C15 Co₂Ti (space group Fd3̄m, no. 227), +3% (110) biaxial strain
functional: MEAM (force field)
remark: without LO-TO splitting
highest optical phonon frequency at Γ: 377 cm^-1

Cl₂FY (space group P6₃/mmc, no. 194), cell parameters taken from YFBr₂
functional: r²SCAN+D3(BJ)
remark: without LO-TO splitting
highest optical phonon frequency at Γ: 367 cm^-1

CaLaAgGa (space group F-43m)
functional: DFT (r2SCAN)
remark: without LO-TO splitting
highest optical phonon frequency at Γ: 168 cm^-1

AsNiY (space group P6₃/mmc, no. 194)
functional: DFT (r2SCAN)
remark: without LO-TO splitting
highest optical phonon frequency at Γ: 273 cm^-1

BrGeI (space group Pmn2₁, no. 31)
functional: DFT (LDA)
remark: without LO-TO splitting
highest optical phonon frequency at Γ: 169 cm^-1

C₂GaHf₄Se (space group P6̄m2, no. 187)
functional: DFT (PBEsol)
remark: without LO-TO splitting
highest optical phonon frequency at Γ: 602 cm^-1

AlNiRuTi (space group P4mm, no. 99)
functional: DFT (r2SCAN)
remark: without LO-TO splitting
highest optical phonon frequency at Γ: 417 cm^-1

HKRb₂Te (space group P4/mmm, no. 123), +3% [100] uniaxial strain
functional: SG4
remark: without LO-TO splitting
highest optical phonon frequency at Γ: 687 cm^-1

ceria (CeO₂) (space group Fm3̄m, no. 225), +2.4% [110] uniaxial strain
functional: DFT (PBEsol)
remark: without LO-TO splitting
highest optical phonon frequency at Γ: 439 cm^-1
experimental value: unstrained CeO2 (cubic fluorite, Fm-3m): highest zone-centre phonon 464 cm⁻¹ (ceramic, 300 K, Raman scattering)

PtRh₃Sr₂ (space group R3̄m, no. 166)
functional: hybrid DFT (HSE06)
remark: without LO-TO splitting
highest optical phonon frequency at Γ: 210 cm^-1

Au₂PdZn₂ (space group R3̄m, no. 166), P = 1.5 GPa
functional: DFT (r2SCAN)
remark: without LO-TO splitting
highest optical phonon frequency at Γ: 183 cm^-1

C₂NaS₂ (space group C2/m, no. 12)
functional: DFT (PBEsol)
remark: without LO-TO splitting
highest optical phonon frequency at Γ: 1468 cm^-1